{"formula": "RuMo3Ge4", "sg": "No. 146", "xc": "PET-OMAD-S (machine-learned potential)", "formation energy [eV per atom]": -0.2}
{"formula": "ordered SnSi2.5Ge1.5C2", "sg": "No. 1", "case": "neutral point defect v_{C} (site 4 of 4), 28-atom supercell, elemental reference states", "xc": "MS0", "remark": "doubtful: it includes the strain energy of another functional's geometry", "formation energy [eV]": -0.2}
{"formula": "BiCu6AsS8", "sg": "No. 216", "xc": "LDA", "remark": "doubtful: it includes the strain energy of another functional's geometry", "energy of mixing from Cu3AsS4 and Cu3BiS4 in the P-43m structure [meV/atom]": 12.18}
{"formula": "NaCd4P3", "sg": "R-3m", "xc": "HSE06", "formation energy [eV per atom]": -0.2}
{"formula": "AgYOSe", "sg": "No. 166", "case": "(11-20) slab, 5.9 Å slab", "xc": "HISS", "remark": "doubtful: the cells may differ in a second way, such as a distortion that only some of them made, so their differences needn't come from the stated change", "calculated band gap [eV]": 2.7}
{"formula": "Au6NiMg", "sg": "No. 123", "xc": "PBEsol", "density of states within about 0.4 eV of the Fermi level [states/eV per atom]": 0.475}
{"formula": "RhSbO4", "sg": "No. 109", "xc": "PBEsol", "formation energy [eV per atom]": -1.2}
{"formula": "trigonal barium disilicide", "sg": "No. 164", "case": "point defect Sc_{Ba}, dopant: Sc, 16.7%", "xc": "HSE06", "density of states within about 0.4 eV of the Fermi level [states/eV per atom]": 0.208}
{"formula": "ordered BeCl1.5I0.5", "sg": "No. 8", "case": "point defect Ga_{Be}, on 1 of 12 sublattice sites", "xc": "r2SCAN+rVV10", "net spin moment of the cell [μB]": 1, "largest spin moment on one atom [μB]": 0.321}
{"formula": "Al8Ir2Mo", "sg": "No. 71", "case": "neutral point defect Al_{Ir}, supercell size: 44 atoms", "xc": "mTASK", "density of states within about 0.4 eV of the Fermi level [states/eV per atom]": 0.269}
{"formula": "Mo3V8Hf", "sg": "No. 156", "case": "point defect Ta_{V} (site 4 of 4), on 1 of 24 sublattice sites", "xc": "PET-OMat-S (machine-learned potential)", "substitution energy [eV]": 0.6}
{"formula": "Bi4Pt3Te2", "sg": "No. 157", "case": "(10-10) slab, 12.2 Å slab", "xc": "r2SCAN", "density of states within about 0.2 eV of the Fermi level [states/eV per atom]": 0.458}
{"formula": "CoHfYAs2", "sg": "No. 186", "case": "neutral point defect v_{As} (3-fold site), supercell size: 30 atoms", "xc": "HSE06", "calculated gap between filled and empty levels [eV]": 0.000}
{"formula": "Ag", "sg": "Fm-3m", "xc": "SOGGA", "density of states within about 0.4 eV of the Fermi level [states/eV per atom]": 0.274}
{"formula": "PtSeS", "sg": "No. 156", "xc": "rMS-RPBEl", "calculated band gap [eV]": 0.2}
{"formula": "Sn6GaBa2", "sg": "No. 225", "xc": "r2SCAN", "remark": "doubtful", "density of states within about 0.2 eV of the Fermi level [states/eV per atom]": 0.380}
{"formula": "Rh2LaP2", "sg": "No. 129", "case": "(100) slab, 8.3 Å slab", "xc": "PBEsol", "surface energy [J/m²]": 1.3}
{"formula": "MgBeSi2As3P", "sg": "P1", "xc": "PET-OMAD-S (machine-learned potential)", "shear modulus (Hill average) [GPa]": 37.73, "Young's modulus (Hill average) [GPa]": 96.38, "highest zone-centre vibration of the computed cell [cm⁻¹]": 510.4, "energy of mixing from MgBeSi2As4 and MgBeSi2P4 in the I-4 structure [meV/atom]": 1.744, "Poisson's ratio (Hill average)": 0.277, "longitudinal speed of sound in a polycrystal [km/s]": 5.901}
{"formula": "RaF2", "sg": "Fm-3m", "case": "(110) surface, 4.5 Å film", "xc": "r2SCAN", "surface energy [J/m²]": 0.4}
{"formula": "Pt3TiSi6", "sg": "No. 156", "case": "(11-20) slab, 7.6 Å slab", "xc": "r2SCAN", "surface energy [J/m²]": 1.4}
{"formula": "BaS", "sg": "P63/mmc", "xc": "r2SCAN", "volume [Å³ per atom]": 33, "experiment": "BaS (Fm-3m): volume 32.58 Å³/atom (diffraction)"}
{"formula": "CoHf3", "sg": "No. 63", "case": "neutral point defect v_{Hf} (15-fold site), supercell size: 24 atoms", "xc": "LDA", "density of states within about 0.4 eV of the Fermi level [states/eV per atom]": 1.123}
{"formula": "Al4Ir2Mn", "case": "(0001)-oriented film, thickness ≈ 13 Å, indices referred to the ordered cell, Sn substituted for the outermost Al", "xc": "HSE06", "remark": "doubtful", "work function [eV]": 4.5}
{"formula": "Hf3ScN2", "sg": "No. 164", "case": "neutral point defect H_{i}, 36-atom supercell, elemental reference states", "xc": "r2SCAN", "formation energy [eV]": -1.2}
{"formula": "Nb6AlSn", "sg": "Pm-3", "xc": "r2SCAN", "remark": "doubtful: the cell and its end members may not have kept one structure", "energy of mixing from Nb3Al and Nb3Sn in the Pm-3n structure [meV/atom]": 5.468}
{"formula": "Ta2MoMn", "sg": "P4/mmm", "xc": "rev-vdW-DF2", "remark": "doubtful: it includes the strain energy of another functional's geometry", "formation energy [eV per atom]": -0.2}
{"formula": "BiSnAu", "sg": "No. 216", "case": "neutral point defect Bi_{Au}, supercell size: 24 atoms", "xc": "HSE06", "density of states within about 0.4 eV of the Fermi level [states/eV per atom]": 0.308}
{"formula": "TiHf2Se6", "sg": "No. 162", "xc": "HSE06+D3", "calculated band gap [eV]": 0.7}
{"formula": "rhenium triiodide (ReI3)", "sg": "No. 11", "case": "point defect Mo_{Re} (7-fold site), on 1 of 6 sublattice sites", "xc": "rVV10", "net spin moment of the cell [μB]": 0.999, "largest spin moment on one atom [μB]": 0.274}
{"formula": "ZrHf2C2", "sg": "No. 166", "case": "point defect Nb_{Zr}, on 1 of 7 sublattice sites", "xc": "HSE06", "substitution energy [eV]": 0.4}
{"formula": "ringwoodite (magnesium orthosilicate)", "xc": "SevenNet-0+D3(BJ) (machine-learned potential)", "formation energy [eV per atom]": -2.9, "experiment": "formation enthalpy -512 kcal/mol, or -3.17 eV/atom (spinel, 298 K)"}
{"formula": "GaSBr", "sg": "No. 31", "case": "isolated sheet, number of layers: 1", "xc": "rVV10", "formation energy [eV per atom]": -0.9}